{"compound": "PbHfO3", "space_group": "#160", "system": "under 15 GPa pressure", "method": "SCAN", "average volume per atom [A^3/atom]": 13.0, "observed": "PbHfO3 (Pbam) at ambient pressure: volume 13.97 Å³/atom (diffraction)"}
{"compound": "Ba2ZnCd", "space_group": "#225", "method": "r2SCAN", "remark": "without LO-TO splitting", "highest optical phonon frequency at Γ [cm-1]": 91}
{"compound": "TiZr2MoN4", "space_group": "#156", "method": "r2SCAN", "remark": "doubtful; without LO-TO splitting", "highest optical phonon frequency at Γ [cm-1]": 570}
{"compound": "Lu6WO12", "space_group": "#148", "method": "r2SCAN+D3(BJ)", "average volume per atom [A^3/atom]": 12.7}
{"compound": "Zn2Pb2Bi3As", "space_group": "#5", "method": "LDA", "density of states within about 0.2 eV of the Fermi energy [states/eV per atom]": 0.127}
{"compound": "Zn6S5Se", "space_group": "#12", "method": "LDA", "density of states within about 0.4 eV of the Fermi energy [states/eV per atom]": 0.311}
{"compound": "Sc2Ag3", "space_group": "#139", "method": "GAM", "lowest zone-center optical phonon frequency (negative if imaginary) [cm-1]": 93.94}
{"compound": "NiAs-type AlP", "method": "r2SCAN", "density of states within about 0.2 eV of the Fermi energy [states/eV per atom]": 0.126}
{"compound": "GeSi5", "space_group": "#44", "system": "-1.5% uniaxial deformation along [010]", "method": "r2SCAN", "lattice parameter a [angstrom]": 3.875, "lattice parameter b [angstrom]": 11.44, "length of lattice vector c [angstrom]": 5.499, "density [g/cm3]": 2.904, "mean nearest-neighbour (NN) spacing [angstrom]": 2.349, "minimum distance from Ge to its nearest neighbors [angstrom]": 2.390}
{"compound": "Mo2Co3Cu", "space_group": "#187", "method": "EAM (force field)", "K_0 [GPa]": 132}
{"compound": "RaAlO6I", "space_group": "#149", "method": "r2SCAN+D4", "direction-averaged hole mass m_h (harmonic mean) [m_0]": 2.393}
{"compound": "BaCuAl2", "space_group": "#166", "method": "PBEsol", "K_0 [GPa]": 48}
{"compound": "B2NP", "space_group": "#122", "system": "-2.4% biaxial strain parallel to (001)", "method": "SevenNet-l3i5 (machine-learned potential)", "average volume per atom [A^3/atom]": 8.3}
{"compound": "Ag4SrSb2", "space_group": "#166", "method": "MS-B86bl", "density of states within about 0.2 eV of the Fermi energy [states/eV per atom]": 0.151}
{"compound": "WMo3C4", "space_group": "#25", "method": "TM", "average volume per atom [A^3/atom]": 10.3}
{"compound": "GaAl2As2Sb", "space_group": "#6", "method": "PBEsol", "remark": "without LO-TO splitting", "highest optical phonon frequency at Γ [cm-1]": 358}